Task: estimate the PBE result for Hf2NbNiSi4 (space group Pm, no. 6).
Answer: formation energy per atom -0.54 eV/atom

Q: What does PBEsol give for ordered Ga0.75Al0.25P0.5Sb0.25As0.25 (space group Cm, no. 8) (1/1 SL) (remark: doubtful: it includes the strain energy of another functional's geometry)?
A: The formation energy per atom is -0.29 eV/atom.

Task: estimate the PBEsol result for Ba2O6SnTi (space group P4/mmm, no. 123).
Answer: formation energy per atom -2.74 eV/atom

Q: What does MS2 give for BiCs2Li (space group Cmcm, no. 63) (remark: doubtful: it includes the strain energy of another functional's geometry)?
A: The formation energy per atom is -0.43 eV/atom.

Q: What does r²SCAN give for cubic antiperovskite Sr3GeO (space group Pm-3m)?
A: The formation energy per atom is -1.58 eV/atom.

Task: estimate the PET-OMAD-S+D3(BJ) (machine-learned potential) result for Cd3SSe2 (space group Imm2, no. 44).
Answer: formation energy per atom -0.54 eV/atom

Task: estimate the r²SCAN result for chalcopyrite AgInSe2 (space group I-42d, no. 122).
Answer: formation energy per atom -0.54 eV/atom
In the lab, it shows a formation enthalpy of -241.8 kJ/mol.

Task: estimate the revPBE+D3(BJ) result for GaSiSr (space group Pmma, no. 51) (1/1 SL) (remark: doubtful: it includes the strain energy of another functional's geometry).
Answer: formation energy per atom -0.46 eV/atom

Task: estimate the r2SCAN+D3(BJ) result for an ultrathin sheet of InS (remark: doubtful: it includes the strain energy of another functional's geometry).
Answer: formation energy per atom -0.71 eV/atom

Q: What does r²SCAN give for CsS3Ta (space group P63mc, no. 186)?
A: The formation energy per atom is -1.36 eV/atom.

Q: What does LDA give for a sheet of WSeTe (remark: doubtful: it includes the strain energy of another functional's geometry)?
A: The formation energy per atom is -0.23 eV/atom.

Task: estimate the SCAN result for Mo6IrPt (space group Pm-3) (1 + 1 superlattice) (remark: doubtful: it includes the strain energy of another functional's geometry).
Answer: formation energy per atom -0.13 eV/atom

Q: What does SCAN give for IrMo2Nb2PtW2 (space group P1, no. 1) (2/2 SL) (remark: doubtful: it includes the strain energy of another functional's geometry)?
A: The formation energy per atom is -0.25 eV/atom.

Task: estimate the rSCAN result for TaNb5C6 (space group P-62m) (remark: doubtful: it includes the strain energy of another functional's geometry).
Answer: formation energy per atom -0.61 eV/atom

Task: estimate the PET-MAD-S 1.6 (machine-learned potential) result for A15 AlNb3 (space group Pm-3n, no. 223).
Answer: formation energy per atom -0.23 eV/atom
As measured, it has a formation enthalpy of -77 kJ/mol (powder, 298 K, Knudsen effusion vapour pressure).

Task: estimate the RPBE result for Ge2SnSiO8 (space group P1) (1 + 1 superlattice).
Answer: formation energy per atom -1.55 eV/atom

Q: What does PBE give for ordered Cd0.5Hg0.5S0.5Te0.5 (space group R3m, no. 160)?
A: The formation energy per atom is -0.32 eV/atom.

Task: estimate the MACE-MPA-0 (machine-learned potential) result for ordered Hf2PtAl0.5Ga0.5 (space group Pmmm, no. 47) (1/1 SL).
Answer: formation energy per atom -0.67 eV/atom

Q: What does MACE-MPA-0 (machine-learned potential) give for ordered Ta0.5Nb0.5N (space group Imm2, no. 44) (1/1 SL)?
A: The formation energy per atom is -0.99 eV/atom.

Q: What does PBE+D3(BJ) give for MoNbS2Se2 (space group P3m1, no. 156) (2/2 SL)?
A: The formation energy per atom is -0.91 eV/atom.

Q: What does optB86b-vdW give for MoReW6 (space group P-4m2, no. 115) (1/1 SL) (remark: doubtful: it includes the strain energy of another functional's geometry)?
A: The formation energy per atom is 0.11 eV/atom.

Q: What does PBE+D3(BJ) give for an ultrathin sheet of MoSe2?
A: The formation energy per atom is -0.57 eV/atom.

Task: estimate the PBE result for Zr2CN (space group C2/m).
Answer: formation energy per atom -1.38 eV/atom

Task: estimate the r2SCAN+D3(BJ) result for CPbSiSn (space group Pm, no. 6) (2/2 SL) (remark: doubtful: it includes the strain energy of another functional's geometry).
Answer: formation energy per atom 0.87 eV/atom

Q: What does PET-OMat-S (machine-learned potential) give for Au2PdPt (space group P-6m2, no. 187) (4/4 SL)?
A: The formation energy per atom is -0.01 eV/atom.

Task: estimate the WC result for ordered Al0.5Ga0.5P0.5As0.5 (space group R3m, no. 160) (1/1 SL).
Answer: formation energy per atom -0.43 eV/atom

Task: estimate the SevenNet-l3i5 (machine-learned potential) result for Mg3O2S (space group P-3m1).
Answer: formation energy per atom -2.05 eV/atom

Q: What does PBEsol give for ordered Sn0.5Ge0.5Se0.5Te0.5 (space group P4mm, no. 99)?
A: The formation energy per atom is -0.25 eV/atom.

Q: What does PBEsol give for SSe2Zn3 (space group I-4m2, no. 119)?
A: The formation energy per atom is -0.71 eV/atom.

Task: estimate the PBE result for ordered In0.5Al0.25Ga0.25Sb (space group R3m, no. 160) (1/1 SL).
Answer: formation energy per atom -0.12 eV/atom

Task: estimate the MACE-MPA-0 (machine-learned potential) result for Co3V (space group I4/mmm, no. 139).
Answer: formation energy per atom -0.13 eV/atom

Task: estimate the LDA result for BSi2Ta6 (space group P-62m, no. 189) (remark: doubtful: it includes the strain energy of another functional's geometry).
Answer: formation energy per atom -0.45 eV/atom